According to r²SCAN, Ba2ScTiO6 (space group Fm-3m, no. 225) has a formation energy of -3.3 eV/atom.

At the HSE level, Ga4P2BiSb (space group P-4m2, no. 115) shows a calculated Eg (direct) of 0.340 eV and a hole effective mass (harmonic mean over directions) of 0.075 mₑ.

At the GGA-PBEsol level, AuAlS2 (space group R-3m, no. 166) shows a formation energy of -0.7 eV/atom.

In the lab, Ba2Cu2CoO2S2 (I4/mmm) at ambient pressure shows an ordered moment of 4.5 μB (for Co, 5 K, powder neutron diffraction). At the EV93 level, Ba2Cu2CoO2S2 (space group I4/mmm, no. 139) (9 GPa) shows a near-Fermi-level density of states (DOS, window half-width ≈ 0.2 eV) of 0.277 states/eV per atom, a spin polarization ratio near the Fermi energy of -63.11 % and a largest single-site spin moment (m_max) of 1.630 μ_B.

According to SevenNet-l3i5 (machine-learned potential), CoNi3Al2 (space group P2/m) (remark: without LO-TO splitting) has a maximum zone-center phonon frequency (no LO-TO splitting) of 352 cm⁻¹.

According to GGA-PBEsol, TlAu2Sb (space group Pm) has a volume of 22 Å^3/atom.

At the LDA level, MoNiGa (space group Imma) (remark: doubtful: it includes the strain energy of another functional's geometry) shows a formation energy of -0.3 eV/atom.

At the HISS+SOC level, Cd3Hg2ZnS6 (space group P3m1, no. 156) shows a CBM effective mass of 0.17 mₑ.

According to LDA+U, CuAlBr4 (space group I-4) (remark: without LO-TO splitting) has a maximum zone-center phonon frequency (no LO-TO splitting) of 385 cm⁻¹.

According to rSCAN, Zr2RuSi2 (space group P4/mbm, no. 127) has a volume of 17 Å^3/atom.

At the r²SCAN level, Mg2SiTe4 (space group I-42m, no. 121) shows a formation energy of -0.6 eV/atom.

At the SOGGA11 level, Ta3CN2 (space group Cm, no. 8) shows a volume of 11 Å^3/atom.

According to GGA-PBEsol, Na2GaAlO4 (space group I-4) has a static dielectric constant κ of 7.

At the r2SCAN+rVV10 level, TaFeCoPb (space group F-43m, no. 216) shows a formation energy of 0.3 eV/atom.

According to r²SCAN, Al2S2Te (space group I41md) has a ρ of 3.178 g cm⁻³, a length of lattice vector a of 7.104 Å and an average distance from the Al site to its 4 nearest neighbors of 2.366 Å.

According to r²SCAN, In3Ga2AlSb6 (space group P-4m2) has a lowest Γ-point phonon frequency excluding acoustic modes (imaginary reported as negative) of 34.92 cm⁻¹, an orientation-averaged phonon thermal conductivity at 300 K of 13.35 W m⁻¹ K⁻¹, a κ_lat ⊥ c at 300 K of 15.04 W m⁻¹ K⁻¹, a c-axis component of the lattice thermal conductivity tensor at 300 K of 9.979 W m⁻¹ K⁻¹ and an isotopically pure lattice thermal conductivity κ_pure at 300 K, averaged over x, y and z of 13.47 W m⁻¹ K⁻¹.